Calculated properties

Compound  Space group  Case  Theory  Remark  Result  experimental value
YCuP<sub>2</sub>  I-4m2, #119  -  PET-OMat-S (machine-learned potential)  -  volume 17.8 Å3/atom  YCuP2 (Cmme): volume 17.13 Å³/atom (diffraction)
ordered MgS<sub>0.5</sub>Te<sub>0.5</sub>  P3m1, #156  +1.5% biaxial strain in the (0001) plane  CAM-B3LYP  -  calculated electronic band gap 5.12 eV  -
ordered MgSn<sub>0.5</sub>Si<sub>0.5</sub>N<sub>2</sub>  I-42m, #121  -  r²SCAN  without LO-TO splitting  maximum zone-center phonon frequency (no LO-TO splitting) 780 1/cm  -
PdCuAl<sub>2</sub>  Fm-3m, #225  -  AM05  without LO-TO splitting  maximum zone-center phonon frequency (no LO-TO splitting) 300 1/cm  -
ScTiCu4GaAl  P4/mmm  -  HSE  -  electronic DOS in a window of about ±0.2 eV centered on the Fermi energy 0.217 states/eV per atom  -
TiSi3C4  R3m  at 8 GPa  GGA-PBEsol  without LO-TO splitting  maximum zone-center phonon frequency (no LO-TO splitting) 891 1/cm  -
ordered In<sub>0.5</sub>Al<sub>0.5</sub>P<sub>0.75</sub>As<sub>0.25</sub>  Cmm2, #35  -  HSE  -  calculated electronic band gap 1.94 eV  -
NaRhS<sub>2</sub>  P-3m1, #164  -  vdW-DF-cx  -  volume 17.9 Å3/atom  -
copper molybdate-III  -  -4.5% biaxial strain in the (010) plane, other dimensions held  r²SCAN  not the ground state; doubtful: two programs disagree under PBEsol  highest spin magnetic moment among all atomic sites 0.678 μB; total energy per atom referenced to zero strain 45.86 meV atom⁻¹; mean in-plane stress σ<sub>∥</sub> (positive = tensile) -16.39 GPa  -
RbKNaP  P63mc  -  MS-PBEl  -  orientationally averaged effective hole mass (harmonic average) 1.120 m₀  -
Sc<sub>4</sub>SiSe<sub>3</sub>  I4/mmm, #139  +2% uniaxial strain along [100]  GGA-PBEsol  -  volume 20.0 Å3/atom  -
Al<sub>3</sub>AsSb<sub>2</sub>  P3m1, #156  -  HSE  -  calculated electronic band gap 1.10 eV  -
Fr2ZnTe2  Ibam  -  PET-MAD-S 1.6 (machine-learned potential)  -  lowest optical-branch frequency at the BZ center (negative for an imaginary mode) 28.07 1/cm  -
AlB2-type yttrium disilicide  -  -  optB88-vdW  -  volume 19.3 Å3/atom  volume 17.53 Å³/atom (diffraction)
LaScPS  R3m, #160  on the lattice of LaYPS  r²SCAN  -  electronic DOS in a window of about ±0.2 eV centered on the Fermi energy 0.414 states/eV per atom; average electron speed at the Fermi level 5.506 10⁵ m/s; Drude ħω_p (rms average over x, y and z) 4.040 eV; basal-plane Drude plasma energy ħω_p 4.088 eV; ω<sub>p</sub> ∥ c 3.944 eV; directionally averaged resistivity–mean free path product 18.48 10⁻¹⁶ Ω m²  -
Ba<sub>4</sub>ZnCuO<sub>6</sub>  C2/m, #12  -  AM05  -  magnetization M 0.08 μ_B/atom  -
CuGeAs<sub>2</sub>  I-42d, #122  -  GGA-PBEsol  -  volume 21.0 Å3/atom  -
V<sub>3</sub>S<sub>2</sub>  I4/mmm, #139  -  HSE06+D3(BJ)  doubtful: it relaxed to a cell whose proportions differ from the given one's by over 8%  electronic DOS in a window of about ±0.2 eV centered on the Fermi energy 0.389 states/eV per atom; VRH shear modulus G 112.8 GPa; Hill-averaged Young's modulus 267.6 GPa; elastic stiffness c11 417.4 GPa; elastic stiffness c12 104.4 GPa; elastic stiffness c13 48.04 GPa  -
Cu2TeI6  R-3  -  DFT-LDA  -  bulk modulus B<sub>0</sub> 19 GPa  -
NaAgHgSiTe<sub>4</sub>  I-4, #82  -  r²SCAN  -  lowest optical-branch frequency at the BZ center (negative for an imaginary mode) 11.83 1/cm  -
Ta2Cu  P21/m  -  r²SCAN  without LO-TO splitting  maximum zone-center phonon frequency (no LO-TO splitting) 213 1/cm  -
ordered Sn<sub>0.5</sub>Ge<sub>0.4</sub>Si<sub>0.1</sub>  Imm2, #44  +1.5% shear strain between [001] and [100]  r²SCAN  -  calculated electronic band gap 0.00 eV  -
ordered Mn<sub>3</sub>In<sub>0.5</sub>Ga<sub>0.5</sub>C  Fm-3m, #225  -1% uniaxial strain along [001]  GGA-PBEsol  without LO-TO splitting  maximum zone-center phonon frequency (no LO-TO splitting) 743 1/cm  -
L21 MnCo<sub>2</sub>Si  -  +1% biaxial strain in the (001) plane, other dimensions held  PET-OMat-S (machine-learned potential)  without LO-TO splitting  maximum zone-center phonon frequency (no LO-TO splitting) 292 1/cm  -
K<sub>2</sub>CdSiSe<sub>4</sub>  I-42m, #121  -  GGA-PBEsol  -  calculated electronic band gap 2.37 eV  -
In<sub>3</sub>Te  R-3m, #166  -  GGA-PBEsol  -  formation energy -0.10 eV per atom  -
Ca<sub>2</sub>Zn<sub>3</sub>  Immm, #71  -  MACE-MPA-0 (machine-learned potential)  -  lowest optical-branch frequency at the BZ center (negative for an imaginary mode) 63.91 1/cm  -
MgK2ZnH4F2  I4/mmm  -  DFT-LDA  doubtful: it includes the strain energy of another functional's geometry  mixing energy relative to MgK<sub>2</sub>ZnF<sub>6</sub> and MgK<sub>2</sub>ZnH<sub>6</sub> in the Fm-3m structure -0.397 meV atom⁻¹  -
TaPt  P4/mmm, #123  -  GGA-PBEsol  -  lowest optical-branch frequency at the BZ center (negative for an imaginary mode) 119.2 1/cm; phonon-induced electrical resistivity parallel to the basal plane at room temperature 10.17 μΩ-cm; c-axis resistivity due to electron-phonon scattering at room temperature 9.863 μΩ-cm; electron-phonon coupling constant λ 0.342; electronic mean free path at room temperature 9.463 nm  -
Rh<sub>3</sub>Pt<sub>3</sub>Au<sub>2</sub>Zn<sub>4</sub>  I4/mmm, #139  -2.4% uniaxial strain along [001], other dimensions held  r²SCAN  -  ⟨d<sub>NN</sub>⟩ 2.596 angstrom; distance from rhodium to the closest atom in its first coordination shell 2.556 angstrom; longest Rh–neighbour distance in the first coordination sphere 2.976 angstrom  -
Ti6In2N  Fm-3m  -  r²SCAN  -  formation energy -0.62 eV per atom  -
CdZn3Se4  R3m  -2.4% biaxial strain in the (11-20) plane  GGA-PBEsol  without LO-TO splitting  maximum zone-center phonon frequency (no LO-TO splitting) 244 1/cm  -